ilmenite-type MgGeO3 in R-3 by PBE -> E_f -2.13 eV/atom; vs lab value: MgGeO3 (phase not stated): formation enthalpy = -1208.3 kJ/mol (298 K)
tetragonal TaWCo₆ intermetallic in #123, neutral W(Co) center (next to 8 Co and 4 W), under -3.6% of biaxial strain in the (001) plane, 32-atom cell by PBEsol -> density of states N(E) averaged over approximately EF ± 0.4 eV 0.885 states/eV per atom
orthorhombic titanium tantalum silicide TiTaSi₂(100) surface in #71, 3.6 Å film by PET-MAD-S 1.6 (machine-learned potential) -> specific surface energy 2.03 J m⁻²
trigonal chromium iron telluride CrFeTe₂(112̄0) surface in #164, 6.0 Å film by PBEsol (remark: doubtful) -> spin polarisation of the electronic states near the Fermi level -31.22 %
rhombohedral ScSbSTe₂ in #160, two-dimensional (2D) nanosheet, 2 layers by PBE+D3(BJ) (remark: doubtful) -> electron work function 3.15 eV
monoclinic ordered Hf₀.₅Ti₀.₅S₂(010) surface in #7, 18.6 Å film by r2SCAN -> VBM depth below vacuum 6.23 eV
monoclinic Pt₄Ni₄Ge₃Si₅ in #6, Ga(Pt) center (site 2 of 4), 25% Ga by PBEsol -> lattice parameter a 5.253 Å, unit-cell parameter b 3.601 Å, cell length c 11.98 Å, avg. dopant–NN distance (10 neighbors) 2.742 Å, ΔV/V (per-atom volumes) 2.049 %
SrGa2H2 in P-3m1 by PBE -> atomic volume 16.1 Å^3/atom; vs lab value: volume = 15.71 Å³/atom (diffraction)
monoclinic Ge₆Si in #12, P(Ge) center (site 4 of 6), 1 in 36 by r2SCAN -> calculated energy separation between the highest filled and lowest empty states 0.000 eV
tetragonal sodium orthovanadate (Na₃VO₄) in #121, neutral Hᵢ center, under +2.4% of biaxial strain in the (001) plane, 32-atom cell by PBEsol+U -> net μ_spin per cell 1 μB, highest spin moment of any atom 0.897 μB
BN in F-43m, (110) surface, 5.1 Å film by PBE0@PBE -> VBM depth below vacuum 7.77 eV
cubic copper diselenide(110) surface, 4.4 Å film by PBE -> average nearest-neighbour interatomic distance 2.361 Å, slab thickness d between the centres of the outermost atoms 4.066 Å, minimum atomic pair distance r_min 2.340 Å
triclinic ZnCd₃Ge₂Si₂O₁₂ in #1 by PBEsol -> E_f -1.72 eV/atom
AuBr in P42/ncm, sheet, 3 layers by rev-vdW-DF2 -> conduction band minimum below the vacuum level 4.03 eV
orthorhombic MgZnSiO₄ in #24, neutral v(Zn) center, 28-atom cell by PBEsol -> mean outward displacement of first-shell atoms from the defect site 0.171 Å, greatest distance moved by any host atom 0.370 Å
rhombohedral SbGaSe₂Te in #160 by PBE+D3(BJ) -> density of states N(E) averaged over approximately EF ± 0.4 eV 0.193 states/eV per atom
trigonal scandium indium aluminum nitride Sc₃InAl₂N₆ in #156 by PBE -> calculated largest eigenvalue gap in the neighborhood of the Fermi level 0.571 eV, calculated energy separation between the highest filled and lowest empty states 0.571 eV
TaNbN2 in P-6m2, (11-20) surface, 7.4 Å film by PBE -> specific surface energy 2.95 J m⁻²
CuSeS in Pmn21 by PET-OMAD-S (machine-learned potential) -> atomic volume 17.3 Å^3/atom
rhombohedral gold indium oxide AuInO₂(101̄0) surface in #166, 3.8 Å film by PBEsol -> specific surface energy 1.23 J m⁻²
orthorhombic tin monosulfide (SnS) in #62, (010) surface, 4.0 Å film by PBEsol -> specific surface energy 0.34 J m⁻²
rock-salt strontium selenide in #225 by PET-OMat-S+D3(BJ) (machine-learned potential) -> atomic volume 30.1 Å^3/atom; vs lab value: volume = 30.23 Å³/atom (diffraction)
orthorhombic vanadium tungsten nitride VWN₂(100) surface in #44, 8.4 Å film by PBEsol -> density of states N(E) averaged over approximately EF ± 0.2 eV 0.422 states/eV per atom
hexagonal ordered Hf₀.₇₅Zr₀.₂₅(112̄0) surface in #187, 6.4 Å film by PBE -> electron work function 3.17 eV